Computed values

## MgSc₂HfO₆ in R3, rhombohedral
MACE-MPA-0 (machine-learned potential) results
remark: without LO-TO splitting
highest-frequency Γ mode without LO–TO splitting: 650 1/cm

## AgGaGeSe₄ in I4̄, tetragonal, +2.4% [100] uniaxial strain
evGW0@r2SCAN results
theoretical band gap Eg: 2.4 eV
expt.: unstrained Ag0.5Ga0.5Ge0.5Se2 (alloy, I-42d): band gap 1.86 eV

## WTlOI₄ in C2/m, monoclinic
vdW-DF3-opt2 results
volume per atom: 31 Å³ per atom

## ordered MgS₀.₄Te₀.₆ in I4̄m2, tetragonal, +1.8% shear, axes [110] and [001]
r2SCAN+D3(BJ) results
theoretical smallest valence-to-conduction band gap at the same k-point: 2.990 eV

## Sr₂ZrMnO₆ in Fm3̄m, cubic
SCAN results
remark: not the ground state
total magnetic moment per atom: 0.3 Bohr magnetons per atom

## Rh₂Al₃ in P3̄m1, trigonal, in the Pt₂Al₃ lattice
DFT (LDA) results
electronic DOS in a window of about ±0.2 eV centered on the Fermi energy: 0.591 states/eV per atom

## Sc2BiO2 in I4/mmm
DFT (PBEsol) results
bulk modulus B0: 85 GPa

## Cd₃ZnS₃Te in P3m1, trigonal
DFT (LDA) results
GH: 17.00 GPa
Hill-averaged Young's modulus: 46.59 GPa
C11: 80.70 GPa
C12: 48.00 GPa
C13: 43.51 GPa
C33: 110.0 GPa

## Ba₂N₂F in C2/c, monoclinic, (001) biaxial strain, ε = +1%
PET-MAD-S 1.6 (machine-learned potential) results
volume per atom: 22 Å³ per atom

## ZrIn₃ in I4/mmm, tetragonal, (001) biaxial strain, ε = -1.2%
DFT (r2SCAN) results
electronic DOS in a window of about ±0.2 eV centered on the Fermi energy: 0.306 states/eV per atom
average Fermi velocity: 7.289 10⁵ m/s
strain energy: 4.057 meV/atom
direction-averaged in-plane stress σip (positive for tension): -2.545 GPa

## CoCuAg8 in Cmmm
HSEsol results
remark: not the ground state
volume per atom: 16 Å³ per atom

## HgCdC₄N₄S₄ in I4̄, tetragonal
SCAN0 results
theoretical smallest valence-to-conduction band gap at the same k-point: 4.624 eV
expt.: band gap 3.27 eV